DFT results

With r²SCAN, we obtain for Pt2RhGe (space group Fmmm) a formation energy from the elements of -0.34 eV atom⁻¹.
With r²SCAN, we obtain for rhombohedral Gd4Co3Al5 (space group R-3m) a net magnetic moment μ of 0.00 μB per atom.
Calculations on FeAsO4 (space group I-4) with r2SCAN+U yield a computed Eg of 3.36 eV.
With r²SCAN, we obtain for orthorhombic VFeB2 (space group Pmma) a volume per atom of 8.6 Å^3/atom.
With HSE, we obtain for orthorhombic KIn4Cl5 (space group Immm) a computed Eg of 2.25 eV.
Calculations on orthorhombic mercury(II) bromide iodide (space group Pna21) with r2SCAN+rVV10 yield a net magnetic moment μ of 0.00 μB per atom.
With GGA-PBE, we obtain for orthorhombic LuCo2P (space group Cmcm) a net magnetic moment μ of 0.00 μB per atom.
With PBEsol+DMFT at 600 K with a fixed double counting, we obtain for Heusler Fe2VAl (double counting: fixed, kelvin: 600) a magnetic-ion PDOS normalized to the total DOS at the poorer DMFT gap edge (0 when the gap is absent or determined by a wide band) of 0.0 %.
With r²SCAN, we obtain for tetragonal CaAu2Ge2 (space group I4/mmm) a volume per atom of 20.4 Å^3/atom. Experiment gives CaAu2Ge2 (I4/mmm) a volume of 20.08 Å³/atom (diffraction).
Calculations on tetragonal Lu2Mn3Si5 (space group P4/mnc) (double counting: fixed, kelvin: 600) with PBEsol+DMFT at 600 K with a fixed double counting, paramagnetic yield an energy gap from paramagnetic DMFT of 0.0 eV, an effective mass enhancement from dynamical mean-field theory of 2.2, a linear specific-heat coefficient γ (DMFT, per f.u.) of 52.8 mJ/(mol K²), a max. long-lived local moment mz (DMFT, PM phase) of 1.1 μB and a largest single-axis instantaneous local moment from dynamical mean-field theory of 2.20 μB.
Calculations on orthorhombic WReB4 (space group Pmm2) with r²SCAN yield a net magnetic moment μ of 0.00 μB per atom.
Calculations on orthorhombic CoRhGe (space group Pnma) (no spin) with r²SCAN yield a formation energy from the elements of -0.15 eV atom⁻¹.
Calculations on hexagonal VMo2N3 (space group P-6m2) with r²SCAN yield a formation energy from the elements of -0.76 eV atom⁻¹.
With r²SCAN, we obtain for monoclinic Sr2EuSnS4 (space group P2/m) a formation energy from the elements of -1.92 eV atom⁻¹.
Calculations on rhombohedral HgMo6S8 (space group R-3) with r²SCAN yield a mass per unit volume of 6.11 g/cm³, a signed distance to the hull of all other phases (positive above) of 37 meV/atom, a cohesive energy per atom of 4.60 eV atom⁻¹ and a density of states at the Fermi energy of 0.55 per eV per atom.
Calculations on triclinic Li8Sb2O9 (space group P-1) with r²SCAN yield a mass per unit volume of 3.89 g/cm³, a signed distance to the hull of all other phases (positive above) of 14 meV/atom and a cohesive energy per atom of 4.29 eV atom⁻¹.